First-principles data

orthorhombic ordered In$_{0.5}$Ga$_{0.5}$As$_{0.5}$Sb$_{0.5}$ (Pmm2), at 3 GPa; PBE; volume 28.1 Å^3/atom
HfZrGeSiO8 (I-4); MACE-MPA-0 (machine-learned potential); volume 10.4 Å^3/atom
CdZnSn2O6 (R3), +0.5% biaxial strain in the (0001) plane; SevenNet-0 (machine-learned potential); volume 12.8 Å^3/atom
Pb3ZrTi2O9 (P4mm); LDA+U; volume 12.7 Å^3/atom
orthorhombic BCoFe (Pbcm), [001] axis strained uniaxially by -0.75%; MACE-MPA-0 (machine-learned potential); volume 8.7 Å^3/atom
cubic PtSi (Fm$\bar{3}$m); PBEsol; volume 15.6 Å^3/atom [observed: PtSi (Pnma): volume = 14.95 Å³/atom (diffraction)]
purple plague (Al$_2$Au) (Fm$\bar{3}$m), [001] axis strained uniaxially by -0.8%; PET-OMat-S (machine-learned potential); volume 18.5 Å^3/atom [observed: unstrained Al2Au (Fm-3m): volume = 18.00 Å³/atom (diffraction)]
monoclinic As$_5$Ga$_3$In$_3$N (Pm), [001] axis strained uniaxially by -1.6%; PBEsol; volume 22.8 Å^3/atom
rhombohedral Li$_8$O$_6$Sn (R$\bar{3}$), -2% biaxial strain parallel to (10$\bar{1}$0); rigid-ion Morse (force field); volume 8.8 Å^3/atom [observed: unstrained Li8O6Sn (R-3): volume = 8.77 Å³/atom (diffraction)]
tetragonal FeMn (P4/mmm); PBEsol (remark: doubtful); volume 10.1 Å^3/atom
rhombohedral ordered Ge$_{0.3}$Si$_{0.7}$ (R3m); PBEsol; volume 20.9 Å^3/atom
HfSiO4 (Cmmm); PET-OMAD-S (machine-learned potential); volume 10.1 Å^3/atom [observed: HfSiO4 (I41/amd): volume = 10.73 Å³/atom (diffraction)]
TaNbIr2 (P4/mmm), +1.6% biaxial strain in the (001) plane; PBEsol; volume 15.9 Å^3/atom
trigonal ordered Hg$_{0.5}$Cd$_{0.5}$S$_{0.5}$Se$_{0.5}$ (P3m1); PBEsol; volume 26.9 Å^3/atom
PrFe3Ge2 (P6/mmm); PBE; volume 16.0 Å^3/atom
hP12-WB2 (P63/mmc), -1.6% biaxial strain in the (10-10) plane; r²SCAN; volume 8.9 Å^3/atom [observed: unstrained WB2 (P63/mmc): volume = 8.91 Å³/atom (diffraction)]
NbWS4 (Cm), +1% biaxial strain in the (100) plane; r²SCAN+D3(BJ); volume 18.8 Å^3/atom
zinc-blende CuCl (F-43m), +0.75% biaxial strain in the (110) plane; CHGNet 0.3.0+D3(BJ) (machine-learned potential); volume 18.8 Å^3/atom [observed: unstrained CuCl (F-43m): volume = 19.90 Å³/atom (diffraction)]
hexagonal CSi (P6$_3$/mmc); PBEsol; volume 8.3 Å^3/atom [observed: CSi (27-layer polytype, R3m): volume = 10.34 Å³/atom (diffraction)]
orthorhombic Ge$_2$Pd$_2$Ru$_3$Si$_3$ (Cmmm), at 4.5 GPa; r²SCAN; volume 13.2 Å^3/atom
cubic InLi$_2$Ni (F$\bar{4}$3m); PBEsol; volume 14.3 Å^3/atom
ScAsSe2Te (R3m); r²SCAN+rVV10; volume 25.0 Å^3/atom
monoclinic Ag$_5$CuSn$_2$ (Pm), +3% biaxial strain parallel to (001); PET-OMat-S (machine-learned potential); volume 19.1 Å^3/atom
rhombohedral ordered In$_{0.6}$Ga$_{0.4}$P (R3m); PBEsol; volume 23.2 Å^3/atom